Within r²SCAN+rVV10, Pt5Ni4 (C2/m) is found to have a magnetic moment per atom of 0.62 μ_B/atom.
Within HSE06@PBE, the (100) BZrN2Cl surface (No. 119) (7.8 Å thick film) is found to have an electron affinity χ of 3.31 eV.
Al incorporated on the In sublattice (Al_{In}) (next to 1 P and 3 Sb) in GaInPSb (No. 8) (1 out of 9) was studied in DFT-LDA, where its computed HOMO-LUMO gap equals 0.000 eV.
the (100) Zn2Hg2CdSe5 surface (No. 44) (8.3 Å thick film) was studied in HSE06 hybrid DFT, where its ionization potential equals 5.90 eV.
Within optB88-vdW, AuCu2Sn4 (R-3m) is found to have a density of states within about 0.2 eV of the Fermi energy of 0.406 states/eV per atom.
Within r2SCAN meta-GGA, a neutral Ir-on-Mg antisite in MgIr2In (P4/mmm) (32-atom cell, from the pure elements) is found to have an energy of formation of 2.20 eV.
Cr substituting for Al in Ta2AlC MAX phase (P63/mmc) (1 in 8) was studied in r2SCAN meta-GGA, where its spin polarization P close to the Fermi level equals 4.59 %.
Within WC, the (11-20) surface of RuCoNi2 (P-6m2) (6.4 Å film) is found to have a density of states within about 0.2 eV of the Fermi energy of 1.507 states/eV per atom, a spin polarization P close to the Fermi level of -44.07 % and a largest atomic spin magnetic moment of 1.913 μB.
Within rev-vdW-DF2, the (110) GaRuCrV surface (No. 216) (8.4 Å thick film) (remark: doubtful) is found to have a density of states within about 0.2 eV of the Fermi energy of 0.761 states/eV per atom, a spin polarization P close to the Fermi level of -8.37 % and a largest atomic spin magnetic moment of 3.106 μB.
AlHg2LiSe4 (No. 82) was studied in r2SCAN meta-GGA, where its computed largest energy gap near the Fermi level equals 1.360 eV and its computed HOMO-LUMO gap equals 1.360 eV.
The (100) surface of HgP2 (Pna21) (4.9 Å film) was studied in GAM, where its electron affinity χ equals 3.44 eV.
Al substituting for Si (site 5 of 5) in TiW4Si10 (I4/mmm) (10% Al) was studied in r2SCAN meta-GGA, where its density of states within about 0.4 eV of the Fermi energy equals 0.259 states/eV per atom.
TiTa6Nb2 (P-3m1) was studied in mBEEF, where its density of states within about 0.2 eV of the Fermi energy equals 1.397 states/eV per atom.
A neutral W vacancy (next to 5 V and 9 W) in V3W5 (P4/mmm) (32-atom cell) was studied in r²SCAN+D3(BJ), where its density of states within about 0.4 eV of the Fermi energy equals 0.705 states/eV per atom.
Within r²SCAN+D3(BJ)-ATM, Cd incorporated on the In sublattice (Cd_{In}) in InSc3Y2N6 (No. 47) (1 out of 4) is found to have an energy of substitution of 1.31 eV.
Within HISS+SOC, the (100) SnAg2 surface (No. 139) (5.5 Å thick film) is found to have an E_vac − E_F of 3.96 eV.
Within PBEsol+U, Al2CuY (No. 12) is found to have a density of states within about 0.4 eV of the Fermi energy of 0.527 states/eV per atom.
Within MACE-MPA-0 (machine-learned potential), Pb incorporated on the Bi sublattice (Pb_{Bi}) in Bi2ZnO4 (No. 12) (1 out of 8) (remark: doubtful: the cell's symmetry or starting geometry may have kept it from a lower structure) is found to have an energy of substitution of 0.60 eV.
A neutral O interstitial in ScPdIn5 (P4/mmm) (28-atom cell) was studied in HSE06 hybrid DFT, where its density of states within about 0.4 eV of the Fermi energy equals 0.311 states/eV per atom.
Au incorporated on the Mg sublattice (Au_{Mg}) (site 2 of 2) in clinopyroxene magnesium metagermanate (No. 15) (with 25% gold) was studied in mBJ (remark: doubtful), where its computed largest energy gap near the Fermi level equals 1.734 eV. Measurements on undoped MgGeO3 (Pbca) find an optical gap of 5.68 eV (polycrystal, 295 K, diffuse reflectance).
the (100) Ni7As2Te surface (No. 139) (3.8 Å thick film) was studied in HSE06 hybrid DFT, where its E_vac − E_F equals 4.48 eV.
Sb substituting for Bi (8-fold site) in CuHf2Bi3 (P-4m2) (1 in 12) was studied in PET-MAD-S 1.6 (machine-learned potential), where its energy of substitution equals -0.62 eV.
Within HSE06 hybrid DFT, β-gallium mononitride is found to have a computed largest energy gap near the Fermi level of 3.000 eV and a computed HOMO-LUMO gap of 3.000 eV. Experimentally, it has a band gap of 3.27 eV (zincblende, direct).
Within r²SCAN+D3(BJ), VSeSN3Cl2 (No. 2) is found to have a computed band gap E_g of 0.88 eV.
The (001) surface of TaPt2 (Pnma) (12.8 Å film) was studied in r2SCAN meta-GGA, where its average nearest-neighbour interatomic distance equals 2.645 Å, its film thickness (nucleus to nucleus) equals 11.44 Å and its shortest interatomic contact equals 2.586 Å.
Within HISS, a neutral missing Pd atom (v_{Pd}) (8-fold site) in Pd3ZrSc2 (No. 123) (24 atoms per supercell) is found to have a density of states within about 0.4 eV of the Fermi energy of 0.700 states/eV per atom.
Ga incorporated on the Si sublattice (Ga_{Si}) (5-fold site) in IrYSi3 (No. 107) (1 out of 15) was studied in PET-OMat-S (machine-learned potential), where its energy of substitution equals 0.34 eV.
Within MACE-MPA-0 (machine-learned potential), Au2Ca4Ge (No. 166) is found to have a mean atomic volume of 27.3 A^3/atom.
Within HSE06 hybrid DFT, Ag incorporated on the Cu sublattice (Ag_{Cu}) in ZrCuNaS3 (No. 63) (1 out of 6) is found to have a unit-cell parameter a of 3.720 Å, a unit-cell edge length b of 13.10 Å, a c of 9.829 Å, a mean distance between the dopant and its 4 nearest neighbours of 2.465 Å and a per-atom volume change ΔV/V_0 of 1.241 %.
Within DFT (PBEsol), ZnRu2W (No. 123) is found to have a minimum optical phonon frequency ω_min at the Γ point (imaginary modes negative) of 113.1 cm⁻¹.
Within Stillinger-Weber (force field), HgCdTe2 (No. 156) is found to have a mean atomic volume of 33.8 A^3/atom.
The (110) surface of NbNiCuAl (F-43m) (8.5 Å film) was studied in r2SCAN meta-GGA, where its E_vac − E_F equals 4.65 eV.